First-principles data

Zn2Sn2AsP3 in C2, (31-1) surface / r²SCAN (remark: may be polar) / surface energy: 0.90 J/m²
(001) Cr<sub>2</sub>Ta<sub>5</sub>C<sub>5</sub> surface in I4/mmm / r²SCAN / surface energy: 1.72 J/m²
Fe<sub>4</sub>GeTe in P-62m / r²SCAN / density: 7.01 g/cm³ / energy above competing phases: 152 meV/atom / cohesive energy: 4.08 eV/atom / states at Fermi level: 0.56 per eV per atom
Cr<sub>5</sub>Al<sub>4</sub>Se<sub>12</sub> in P2/m / r2SCAN+rVV10 / volume: 22.3 Å³ per atom
sodium bismuth sulfide (NaBiS<sub>2</sub>) in I4<sub>1</sub>/amd / r²SCAN / volume: 23.4 Å³ per atom
Ba3SrHf4O12 in I4/mmm / r²SCAN / bulk modulus: 164 GPa
chantalite (CaAl<sub>2</sub>SiO<sub>8</sub>H<sub>4</sub>) / r²SCAN / density: 2.98 g/cm³ / energy above competing phases: 4 meV/atom / cohesive energy: 5.35 eV/atom [measured: density 2.8 g/cm³ (chantalite, tetragonal)]
NiGeSb2 in P21/c / HSE06 / theoretical band gap: 0.00 eV
RaGeSi5N8 in Pmn21, No. 31, substitutional Al impurity at the Si site (Al_{Si}) / r2SCAN, against HSE06's band edges / defect's acceptor level, above the valence-band top: 1.00 eV / defect's deepest level, from the nearer band edge: 1.00 eV
SnNa<sub>2</sub>Cs<sub>2</sub>Si<sub>11</sub>As<sub>10</sub>P<sub>2</sub> in Pm / G0W0 with spin-orbit coupling / theoretical band gap: 2.30 eV
TlGaO<sub>4</sub>H<sub>2</sub> in Cm / r2SCAN+rVV10 / density: 6.79 g/cm³ / energy above competing phases: 83 meV/atom / cohesive energy: 3.96 eV/atom
Re2Au4Al2Si in I4/mmm / r²SCAN / density: 14.93 g/cm³ / energy above competing phases: 124 meV/atom / cohesive energy: 4.70 eV/atom / states at Fermi level: 0.45 per eV per atom
Mo<sub>6</sub>Zn<sub>7</sub>Ca<sub>5</sub>O<sub>30</sub> in P-1, gap: HSE06 / the Bethe-Salpeter equation (on r2SCAN's bands) / binding energy of the lowest singlet exciton by the Bethe-Salpeter equation: 1.062 eV / height of the lowest singlet exciton above the lowest triplet: 124.8 meV
La2CuAu3 in Imm2 / r²SCAN / volume: 23.5 Å³ per atom
GaCu<sub>5</sub>Si<sub>2</sub>Se<sub>8</sub> in P1 / r2SCANh / theoretical band gap: 0.58 eV
(111) fcc Fe<sub>23</sub>B<sub>6</sub> surface / RPBE (remark: on (111), next to Fe) / barrier to splitting gaseous N2 in RPBE: 0.23 eV / barrier to splitting adsorbed N2 in RPBE: 0.61 eV / transition-state energy for splitting N2 in RPBE: 0.23 eV / energy of N2's fragments side by side in RPBE: -1.10 eV
Al<sub>2</sub>VTi in I4/mmm / r²SCAN / volume that the moments add: 1.86 % / magnetic deformation: 0.46 %
HfSc<sub>2</sub>C<sub>2</sub>I in P6<sub>3</sub>/mmc / r²SCAN / formation energy: -0.94 eV per atom
AsP in Pnnm / HSE06 with spin-orbit coupling / theoretical band gap: 0.79 eV [measured: P0.5As0.5 (alloy, Cmce): band gap 0.26 eV (absorption edge from polarised infrared reflection)]
AlNi<sub>2</sub>Mg<sub>2</sub> in I4/mmm / r²SCAN / net magnetic moment: 0.00 μB per atom
(0001) Hf<sub>2</sub>N<sub>3</sub>H<sub>2</sub> surface in R-3m / r2SCAN+D4 / work function: 2.05 eV
Cu2SbTe2 in R-3m, (0001) surface / r²SCAN / surface energy: 0.21 J/m²
AgCs<sub>6</sub>I<sub>5</sub> in P-3m1 / r2SCAN+rVV10 / bulk modulus: 14 GPa
Zn<sub>9</sub>Se<sub>8</sub>Cl<sub>2</sub> in P4<sub>2</sub>/nmc / r2SCAN+rVV10 / shear modulus: 24 GPa / Young's modulus: 62 GPa
potassium sulfide (K<sub>2</sub>S) in Pnma, (010) surface, atoms: as cut / DD-RSH-CAM, as a correction to r2SCAN+rVV10 / ionisation energy by DD-RSH-CAM: 5.50 eV / electron affinity by DD-RSH-CAM: 0.76 eV
Nb<sub>2</sub>NaKTe<sub>4</sub> in Pnnm / r2SCAN+rVV10 / volume: 26.6 Å³ per atom
potassium thiogallate (KGaS<sub>2</sub>) in C2/c / HSE06 / formation energy: -1.18 eV per atom
(100) cubic zirconium monophosphide surface / the study of adsorption in HSE06+D4 (starting from r2SCAN's structures) / adsorption energy of H by HSE06+D4: 0.36 eV / adsorption energy of CO by HSE06+D4: -0.90 eV / adsorption energy of H less that of CO by HSE06+D4: 1.26 eV
Fe<sub>6</sub>Ti<sub>2</sub>HfSi<sub>3</sub> in Immm / r2SCAN+rVV10 / volume: 11.6 Å³ per atom
WTa<sub>2</sub>SnAlLiO<sub>12</sub> in P-42<sub>1</sub>m / r²SCAN / volume: 11.1 Å³ per atom
Al<sub>2</sub>InBeAsSe<sub>4</sub> in P1, selenium-site nitrogen (N<sub>Se</sub>) / the study of a defect (r2SCAN+rVV10, against HSE06's band edges, with one trapped carrier's self-interaction removed) / defect's formation energy in mid-gap, under the growth that favours it: 1.80 eV
In<sub>5</sub>Li<sub>2</sub>As<sub>3</sub>Te<sub>4</sub> in I-4m2 / r2SCAN+rVV10 / net magnetic moment: 0.00 μB per atom